DFT results

With r2SCAN, we obtain for Pt2AgS3 in P-3m1, No. 164 a cell volume per atom of 18.7 Å³/atom.
Calculations on AgIrZn2 in I-4m2, No. 119 with PBEsol yield a product of resistivity and electron mean free path, averaged over directions of 10.26 10⁻¹⁶ Ω m², an in-plane ρλ product of 12.14 10⁻¹⁶ Ω m², a ρ × λ parallel to the c axis of 7.838 10⁻¹⁶ Ω m² and a Poisson's ratio (Hill) of 0.436.
With LAK, we obtain for PbB2SnO6 in R-3, No. 148 (+3% [0001] uniaxial strain, lateral dimensions fixed) an E_strain of 3.153 meV/atom and an axial stress under uniaxial loading (tensile positive) of 3.284 GPa.
Calculations on LaAu2Sn2 in I4/mmm with MACE-MPA-0 (machine-learned potential) yield a cell volume per atom of 25.1 Å³/atom.
Calculations on ordered TiSnTe1.5S0.5Se2 in P1, No. 1 ([010], [001] shear strain component = +3.6%) with r2SCAN+SOC yield a calculated E_g^dir of 0.580 eV.
Calculations on CdBiP in I212121, No. 24 with PET-OMAD-S (machine-learned potential) (remark: without LO-TO splitting) yield a top zone-centre optical mode of 309 cm⁻¹.
Calculations on VNi5 in Cmmm, No. 65 with r2SCAN (remark: without LO-TO splitting) yield a top zone-centre optical mode of 288 cm⁻¹.
Experimentally, unstrained LiO (P63/mmc) has an optical gap of 3.0 eV (powder, 295 K, UV/Vis diffuse reflectance). With r2SCAN, we obtain for hexagonal lithium peroxide (-1% uniaxial strain parallel to [11-20]) a calculated E_g^dir of 2.749 eV.
Calculations on ordered CsMg0.5Zn0.5As0.75P0.25 in Fmm2, No. 42 with HSE06 yield a calculated bandgap energy of 1.23 eV.
Calculations on aluminum monosulfide in P63/mmc, No. 194 with HSE06+D3 (remark: without LO-TO splitting) yield a top zone-centre optical mode of 510 cm⁻¹.
With PBEsol, we obtain for RbHgBiBr5Cl in P1, No. 1 a calculated bandgap energy of 2.49 eV.
With HISS, we obtain for MgPd5 in Cmmm, No. 65 a N(E) within ~0.2 eV of E_F of 0.523 states/eV per atom.
Calculations on full-Heusler MnCo2Al with vdW-DF-C09 yield an average Fermi velocity of 1.510 10⁵ m/s, a spin polarisation near the Fermi level of 85.67 % and a largest atomic spin magnetic moment of 2.508 Bohr magnetons.
Calculations on RbLiZnSe2 in I-4m2, No. 119 with r2SCAN+D3(BJ) yield a cell volume per atom of 23.7 Å³/atom.
With LDA, we obtain for Sn3InO in Pm-3m, No. 221 (biaxial ε_∥ = -2%, (001) plane) (remark: without LO-TO splitting) a top zone-centre optical mode of 104 cm⁻¹.
Calculations on M'-yttrium tantalate ([010], [100] shear strain component = +1.5%) with PET-MAD-S 1.6 (machine-learned potential) yield a lowest zone-center optical phonon frequency (negative if imaginary) of 119.1 cm⁻¹.
Calculations on K2MgZrS4 in P2/m, No. 10 with vdW-DF3-opt1 yield a calculated E_g^dir of 1.112 eV.
Calculations on Ta2Nb2CN in P3m1 (+1% biaxial strain in the (11-20) plane) with r2SCAN (remark: without LO-TO splitting) yield a top zone-centre optical mode of 637 cm⁻¹.
Calculations on Ga4N3As in Cm, No. 8 with r2SCAN yield a cell volume per atom of 13.9 Å³/atom.
Calculations on Li10N3Br in P-6m2, No. 187 (ε_biax = +2% in the (0001) plane, all other strains zero) with DSH yield a calculated E_g^dir of 3.487 eV.
Calculations on TiTaS in P4/nmm, No. 129 with r2SCAN+D3(BJ)-ATM yield a calculated bandgap energy of 0.00 eV.
With r2SCAN+rVV10, we obtain for ordered Sc0.5In0.25Al0.25N in R3m, No. 160 a harmonic average of the effective mass of holes over crystal directions of 0.628 m₀.
Calculations on Fe2BiSbO8 in Immm, No. 71 (+2.4% [100] uniaxial strain, lateral dimensions fixed) with TASK yield a magnetization M of 0.00 μB per atom.
Calculations on ScAl2N3 in I-4m2, No. 119 with WC yield a m_e* of 0.47 m₀.
Calculations on CdZn3S4 in R3m (at 3 GPa) with r2SCAN yield a static dielectric constant of 8.3.
With DD-PBE0, we obtain for ScGaAlN3 in I4mm, No. 107 (at a pressure of 7.5 GPa) a calculated E_g^dir of 1.475 eV.
With HSE06, we obtain for ordered CaZn0.5Cd0.5Si in C2/m, No. 12 a N(E) within ~0.4 eV of E_F of 0.154 states/eV per atom and a maximum zone-centre phonon frequency ω_max of the modelled cell of 319.6 cm⁻¹.
Calculations on cadmium silicon phosphide chalcopyrite with PET-OMat-S (machine-learned potential) yield a cell volume per atom of 21.7 Å³/atom.
As measured, NiO (rock salt, Fm-3m) has an ordered moment of 2 μB (for Ni). With HSEsol, we obtain for nickel oxide in Cmcm, No. 63 a largest atomic spin magnetic moment of 1.690 Bohr magnetons.
Measurements on unstrained Cu2ZnSiS4 (wurtz-stannite, Pmn21) find a smallest direct gap of 3.32 eV (300 K). With HSE06, we obtain for copper zinc silicon sulfide in Pc, No. 7 (-2% uniaxial strain parallel to [100]) a calculated E_g^dir of 3.127 eV, an E_strain of 3.225 meV/atom and an axial stress under uniaxial loading (tensile positive) of -2.801 GPa.
Calculations on strontium stannate in R-3c, No. 167 with SevenNet-0 (machine-learned potential) yield a formation enthalpy of -2.26 eV/atom.
Calculations on ordered In2S0.5Se0.5 in C2/m, No. 12 with r2SCAN+rVV10 yield a Θ_D (elastic) of 194.7 K.